Simulation summary

Task: estimate the r2SCAN+D3(BJ) result for a sheet of Hf2S3Te in C2/m (2 layers).
Answer: electron affinity (EA) 4.94 eV

Q: What does WC give for PbTe2(001) in Pa-3 (7.6 Å slab)?
A: The electron affinity (EA) is 3.47 eV.

Task: estimate the DFT-HSE06 result for a thin (100)-oriented layer of InNa4Br5 (parent-cubic {310} orientation, thickness of about 14 Å, with replacement of the outermost sodium by lithium).
Answer: electron affinity (EA) 1.83 eV

Task: estimate the DFT-HSE06 result for PtHf2Si2(100) in P4/mbm (6.3 Å slab).
Answer: electron affinity (EA) 3.64 eV

Task: estimate the PBEsol+D3 result for SnCa2Se4(010) in Pbam (5.8 Å slab).
Answer: electron affinity (EA) 4.19 eV

Task: estimate the DFT-HSE06 result for the (100) surface of Ga5PSb4 in Imm2 (4.2 Å film).
Answer: electron affinity (EA) 3.64 eV

Q: What does r2SCAN-L give for a two-dimensional (2D) nanosheet of BiSbSeTe2 (remark: doubtful)?
A: The electron affinity (EA) is 4.37 eV.

Q: What does DFT (LDA) give for Pb5S2SeTe2(010) in C2/m (8.7 Å slab)?
A: The electron affinity (EA) is 3.72 eV.

Task: estimate the DFT-r2SCAN result for PdRb2O2(010) in Immm (9.2 Å slab).
Answer: electron affinity (EA) 2.29 eV

Q: What does r2SCAN+D3(BJ) give for a two-dimensional (2D) nanosheet of bismuth selenoiodide in P21/m (3L)?
A: The electron affinity (EA) is 4.52 eV.
In the lab, BiSeI (Pnma) shows an electron affinity of 4.1 eV (film, UPS ionisation energy minus the measured optical gap).

Task: estimate the DFT-r2SCAN result for the (11-20) surface of Ga2Al2N3P in R3m (4.9 Å film).
Answer: electron affinity (EA) 3.88 eV

Q: What does HSE06+D3 give for a sheet of Hf2ZrTiSe8 in C2/m (3 layers)?
A: The electron affinity (EA) is 5.16 eV.